[r2SCAN meta-GGA] Cs2SiB4O9 (C2): volume = 14 Å³ per atom
[DFT (PBE)] SrAu3Be (P4mm): volume = 20 Å³ per atom
[r2SCAN+U] CsFeP2O7 (cesium iron pyrophosphate) (P21/c): volume = 14 Å³ per atom [experimental value: volume = 14.09 Å³/atom (293 K, diffraction)]
[r2SCAN meta-GGA] NaCa2Cu3Sb3 (Pmmn): volume = 23 Å³ per atom
[PBE0] Zn4TiSnO8 (Pmc21): volume = 11 Å³ per atom
[DFT (PBE)] CrRh2Zn (Fm-3m): volume = 14 Å³ per atom
[r2SCAN meta-GGA] TiTa2O7 (Cm): volume = 13 Å³ per atom
[HSE06+D3] (C4H5O2N3)(NH3) (P1): volume = 9 Å³ per atom